Calculated properties

We ran r²SCAN on tetragonal Sr-Pd-Zn compound SrPd2Zn2(103) surface in I4/mmm, tetragonal and found that its surface energy σ is 0.94 J/m^2.
We ran r²SCAN on monoclinic molybdenum nitride Mo4N3 in C2/m, monoclinic and found that its atomic volume is 10.8 Å3/atom.
We ran r²SCAN on orthorhombic Ca7Ge3O2 in Cmmm, orthorhombic and found that its formation energy per atom is -1.46 eV per atom.
When InIBr in C2 is calculated with evGW0, the calculated band-gap energy is 3.89 eV.
When cubic Mg-Pd-In compound MgPd2In3(331) surface in Fd-3m, cubic is calculated with r²SCAN, the surface energy σ is 0.77 J/m^2.
We ran r2SCAN+rVV10 on triclinic lithium diselenide in P-1, triclinic and found that its atomic volume is 20.7 Å3/atom.
When the (311) surface of Li2CdSb in Fm-3m is calculated with r2SCAN+rVV10, the surface energy σ is 0.60 J/m^2.
We ran r²SCAN on w-aluminum nitride (remark: no self-trapped carrier was found) and found that its energy gain upon hole self-trapping is 0.00 eV.
We ran r²SCAN on tetragonal calcium lanthanum telluride CaLa2Te4 in I-42d, tetragonal and found that its formation energy per atom is -1.87 eV per atom.
When Pd in Im-3m (no spin) is calculated with r2SCAN+rVV10, the formation energy per atom is 0.06 eV per atom.
We ran HSE06 on Mg4VO5 in C2/m and found that its atomic volume is 9.4 Å3/atom.
We ran r²SCAN on ZrTaN3 in Ibca and found that its D_calc is 8.48 g cm⁻³, its formation energy ΔE_cp relative to the most competing phases is -16 meV atom⁻¹ and its atomization energy per atom is 7.14 eV per atom.
When Nb3Cu2 in I4/mmm is calculated with r²SCAN, the D_calc is 8.61 g cm⁻³, the formation energy ΔE_cp relative to the most competing phases is 48 meV atom⁻¹, the atomization energy per atom is 5.38 eV per atom and the total DOS at the Fermi energy is 0.61 per eV per atom.
We ran r2SCAN+rVV10 on cubic ordered Mg0.75Cd0.25S in P-43m, cubic and found that its formation energy per atom is -1.43 eV per atom.
When trigonal MgZnNiTi3O9 in P3, trigonal is calculated with r2SCAN+U, the D_calc is 4.71 g cm⁻³ and the formation energy ΔE_cp relative to the most competing phases is 12 meV atom⁻¹.
When tetragonal Ag2CdSiO4 in I-4, tetragonal is calculated with r2SCAN+rVV10, the D_calc is 6.67 g cm⁻³, the formation energy ΔE_cp relative to the most competing phases is 71 meV atom⁻¹ and the atomization energy per atom is 4.48 eV per atom.
When tetragonal Y-Ni-Ga compound YNiGa5 in P4/mmm, tetragonal is calculated with r²SCAN, the B_0 is 89 GPa.
We ran HSE06 on rhombohedral lithium nitrate in R-3c, rhombohedral and found that its calculated band-gap energy is 5.24 eV.
When 3R-silver indium oxide is calculated with HSE06, the calculated smallest direct gap is 2.56 eV and the calculated band gap in the presence of spin-orbit coupling is 1.63 eV. In the lab, it shows a smallest direct gap of 3.0 eV (3-layer polytype, powder, diffuse reflectance) and a band gap of 1.92 eV (α, delafossite).
We ran r2SCAN+rVV10 on a neutral Zn vacancy in MgZn2Se3 in Cc and found that its net moment change per monovacancy (ΔM_vac) is 1.84 μB.
We ran r²SCAN on tetragonal gadolinium rhenium oxide Gd2ReO5 in P4/n, tetragonal and found that its D_calc is 9.18 g cm⁻³, its formation energy ΔE_cp relative to the most competing phases is -14 meV atom⁻¹ and its atomization energy per atom is 6.74 eV per atom.
When orthorhombic Na2SiN2(141) surface in Ibam, orthorhombic is calculated with r²SCAN, the surface energy σ is 0.90 J/m^2.
When a neutral Te vacancy defect (VTe) in rhombohedral Sc2GeTe in R-3m, rhombohedral (in the tellurium-rich limit) is calculated with r²SCAN, the E_form is 3.67 eV.
When a neutral O vacancy in LaMn7O12 in Im-3 is calculated with r²SCAN, the net moment change per monovacancy (ΔM_vac) is 2 μB.